DFT results

Cr1 Mo3 S4 Se4 [P3m1, No. 156] by GFN1-xTB (tight binding) (remark: doubtful: it relaxed to a cell whose proportions differ from the given one's by over 8%) => mean atomic volume 18.0 Å3/atom
VPt2Te6 [C2/m] by LDA => mean atomic volume 24.6 Å3/atom
Ga3 Ge2 Ni5 [Cmcm, No. 63] by GGA-PBE => largest local spin magnetic moment μ_spin 0.000 μ_B
Al1 Mg1 [Imma, No. 74] by PET-OMAD-S (machine-learned potential) => mean atomic volume 18.9 Å3/atom
ordered Zr0.5Ti0.5Si2 [Pmmn, No. 59], +2% (010) biaxial strain by r²SCAN => mean atomic volume 16.0 Å3/atom
rutile IrO2, +1% uniaxial strain parallel to [001] by MACE-MPA-0 (machine-learned potential) => mean atomic volume 11.1 Å3/atom; vs experiment: unstrained IrO2 (P42/mnm): volume = 10.68 Å³/atom (diffraction)
Cl2 Mn1 [P42/nmc, No. 137], using the ZnCl2 cell parameters by SevenNet-0+D3(BJ) (machine-learned potential) => B0 27 GPa; vs experiment: unstrained Cl2 Mn1 (R-3m): bulk modulus = 17.8 GPa
Nb1 W7 [P-4m2, No. 115], uniaxially strained by +1.6% along [100], zero transverse strain by GGA-PBEsol => mean nearest-neighbor separation 2.605 Å, d_min(W–first shell) 2.519 Å, maximum first-shell bond length around tungsten 3.134 Å